Simulation summary

zinc-blende ZnSe (space group F-43m) (-2.25% biaxial strain in the (110) plane, other dimensions held) was studied in PBEsol, where its static dielectric constant equals 9.7. In experiments on unstrained ZnSe (F-43m), the static permittivity is 9.1 (clamped).
Within PBE, SnGeN2 (space group R3m) is found to have a stiffness matrix element C44 of -1.13 GPa.
ordered Hf₀.₂₅Ti₀.₇₅Si (space group P2₁/m) was studied in RPBE, where its calculated energy gap equals 0.00 eV.
Within PBEsol, InCsS₂ (space group I4/mcm) is found to have a calculated energy gap of 2.12 eV.
Within PBE, GaInAsSb (space group Cm) (under biaxial strain of +1% in the (010) plane) is found to have a strain energy per atom of 1.718 meV/atom and a mean in-plane stress (negative in compression) of 0.950 GPa.
Within LAK, HgMg₃STe₃ (space group Pmm2) (-0.5% uniaxial strain parallel to [100]) is found to have a calculated lowest direct bandgap of 1.774 eV.
GaYN₂ (space group I4₁/amd) was studied in PET-OMat-S+D3(BJ) (machine-learned potential) (remark: without LO-TO splitting), where its ω_max(Γ) equals 614 cm⁻¹.
SbSe₂ (space group C2/c) was studied in PET-OMAD-S (machine-learned potential), where its mean atomic volume equals 27.3 Å³ per atom.
Ga₂AlSb₃ (space group P3m1) was studied in LDA, where its Debye characteristic temperature from elastic data equals 275.7 K.
Within PET-OMat-S (machine-learned potential), NiPdSi₄ (space group R-3m) (remark: doubtful: it relaxed to a cell whose proportions differ from the given one's by over 8%) is found to have a Voigt–Reuss–Hill shear modulus of 32.10 GPa, a Young's modulus E in the Hill approximation of 89.08 GPa, a stiffness matrix element C11 of 184.7 GPa, a stiffness matrix element C12 of 113.5 GPa, a stiffness matrix element C13 of 104.0 GPa and a stiffness matrix element C33 of 178.2 GPa.
Within MACE-MPA-0 (machine-learned potential), AuAgIn8 (space group C222) is found to have a bulk elastic modulus of 40 GPa.
BiNaSe₂ (space group R-3m) (with the lattice vectors of AgBiSe₂) was studied in PBE0@PBE, where its calculated lowest direct bandgap equals 2.020 eV.
A nanosheet of PbMgO₂ was studied in rSCAN (remark: doubtful), where its CBM depth below vacuum equals 1.48 eV.
CoPdOS (space group R3m) (+1.2% uniaxial strain parallel to [0001]) was studied in AM05 (remark: doubtful), where its DOS near EF (about ±0.2 eV) equals 0.502 states/eV per atom.
A nanosheet of ordered Hf₀.₅Zr₀.₅Se₂ was studied in PBE, where its hole effective mass mh* harmonically averaged over directions equals 0.178 m₀.
ScPS₄ (space group I-4) was studied in PBE, where its stiffness matrix element C44 equals 6.53 GPa.
Within SevenNet-0 (machine-learned potential), HfGeO₄ (space group Cmmm) is found to have an enthalpy of formation of -2.56 eV atom⁻¹.
Within WC, ZrTiVN3 (space group P3m1) (-1% biaxial strain in the (11-20) plane) is found to have a DOS near EF (about ±0.2 eV) of 0.485 states/eV per atom.
Mo₂Nb (space group P-3m1) was studied in LDA, where its DOS near EF (about ±0.2 eV) equals 0.558 states/eV per atom.
Within PBE+U, Mn7CoCr4O16 (space group C222) is found to have a mean atomic volume of 11.4 Å³ per atom.
Within LDA, CaBaF₂Cl₂ (space group P4mm) (+1.6% strain along [001], no Poisson relaxation) is found to have an average nearest-neighbor distance ⟨dNN⟩ of 2.613 Å, a distance from fluorine to the closest atom in its first coordination shell of 2.356 Å and a longest F–neighbour distance in the first coordination sphere of 3.035 Å.
Within PBE, AlGa₂P₂As (space group P3m1) is found to have an electron band mass of 0.10 m₀.
VRb₄S₄ (space group P-43m) (under biaxial strain of -2% in the (110) plane) was studied in PBE, where its magnetic moment per atom equals 0.11 μ_B/atom.
Within PBE, Ta₂CdBa₃O₉ (space group P-3m1) (remark: doubtful) is found to have a hole effective mass mh* harmonically averaged over directions of 1.374 m₀.
A nanosheet of Ti₂GeO₂ was studied in WC (remark: doubtful), where its workfunction equals 5.20 eV.
AgMo₆S₈ Chevrel phase was studied in PBE, where its a-axis lattice constant equals 9.420 Å, its lattice constant c equals 10.83 Å, its crystallographic density Dx equals 5.628 g cm⁻³ and its average nearest-neighbor distance ⟨dNN⟩ equals 2.423 Å. In experiments on it, a = 9.307, c = 10.832 Å (rhombohedral Chevrel phase).
GeZrCSn (space group R3m) was studied in LDA, where its enthalpy of formation equals 0.21 eV atom⁻¹.
TiSiC2 (space group P63mc) (+1.6% biaxial strain in the (11-20) plane) was studied in PBE, where its mean atomic volume equals 12.1 Å³ per atom.
Al2Cu (space group P4/mmm) was studied in EAM (force field), where its mean atomic volume equals 17.3 Å³ per atom. Measurements on Al2Cu (I4/mcm) find a volume of 14.96 Å³/atom (diffraction).
Within PET-OMAD-S (machine-learned potential), MgSnN2 (space group R3m) is found to have a bulk elastic modulus of 120 GPa.
Within rev-vdW-DF2, PbSi3C3Sn (space group P3m1) is found to have a mean atomic volume of 15.6 Å³ per atom.
Sn4S5Se3 (space group P3m1) was studied in PET-OMat-S+D3(BJ) (machine-learned potential), where its enthalpy of formation equals -0.47 eV atom⁻¹.